* rhombohedral Sb2Se2Te (R-3m), uniaxial strain ε = -2% along [0001]: rev-vdW-DF2 average transverse strain 0.521 %
* rhombohedral ordered SrS0.25Se0.75 (R-3m): SevenNet-l3i5 (machine-learned potential) average volume per atom 30 Å3/atom
* rhombohedral NbCuO3 (R-3): DFT-HSE06 calculated density 5.756 g/cm^3, average nearest-neighbour interatomic distance 1.935 Å, cell parameter a 5.271 Å, unit-cell edge length c 14.70 Å, average nearest-neighbor distance at the 3-coordinate Nb site 1.894 Å
* rhombohedral ordered SrSe0.5Te0.5 (R3m): PBEsol+D3(BJ) average volume per atom 43 Å3/atom
* cubic ordered Mg0.75Cd0.25S (P-43m): DFT-r2SCAN average volume per atom 23 Å3/atom
* cubic Ir3Mn (Pm-3m): DFT-r2SCAN cell parameter a 3.814 Å, calculated density 18.91 g/cm^3, average nearest-neighbour interatomic distance 2.697 Å
* Ga4AlPAs4 (R3m): TM (remark: doubtful: it includes the strain energy of another functional's geometry) formation energy from the elements -0.3 eV/atom
* orthorhombic Ga3AgBa (Fmm2): HISS average volume per atom 23 Å3/atom
* hexagonal Fe3SnGe2 (P6/mmm), uniaxial strain ε = -0.5% along [11-20]: rev-vdW-DF2 N(E) within ~0.2 eV of E_F 1.109 states/eV per atom, spin polarisation near the Fermi level -42.80 %, maximum spin magnetic moment on a single atom 1.431 μB
* Rb2PbSb2 (Ibam), on the lattice of Cs2PbSb2: PET-OMat-S (machine-learned potential) (remark: without LO-TO splitting) highest phonon wavenumber at q = 0 (without LO–TO splitting) 126 1/cm
* tetragonal ZnCu2Ni (P4/mmm): DFT (LDA) N(E) within ~0.2 eV of E_F 0.279 states/eV per atom
* hexagonal CdZnLa (P63/mmc): DFT-HSE06 average volume per atom 25 Å3/atom
* CsRbKAt3 (C2/m): N12 average volume per atom 56 Å3/atom
* monoclinic barium pernitride (C2/c): DFT-r2SCAN average volume per atom 18 Å3/atom [experiment: volume 18.37 Å³/atom (295 K, diffraction)]
* monoclinic FeCaOTe (P21/m): DFT-PBEsol (remark: doubtful) CBM effective mass 2.29 m0
* tetragonal Mg4CsPAs2 (P4/mmm), under 3 GPa pressure: DFT-HSE06 lowest zone-centre optic mode frequency (negative when imaginary) 58.15 1/cm